CuC6N5H4 (P-1): theory against experiment

Volume: calculated: r²SCAN+rVV10 9.96 Å³/atom | expt.: 10.60 Å³/atom (293 K, diffraction)